First-principles data

At the PET-OMat-S (machine-learned potential) level, Cr2Mn3Al (space group P4/mmm) (at 20 GPa) shows a volume per atom of 10.6 Å^3/atom.
According to HISS, Rb3LuCl6 (space group R-3) has a volume per atom of 35.0 Å^3/atom.
At the HSE12s level, VPt (space group P4/mmm) shows a volume per atom of 13.8 Å^3/atom. When it is measured, the volume is 14.08 Å³/atom (diffraction).
According to r2SCAN+rVV10, Sc3SbSe2 (space group Immm) (at 0.5 GPa) has a volume per atom of 21.7 Å^3/atom.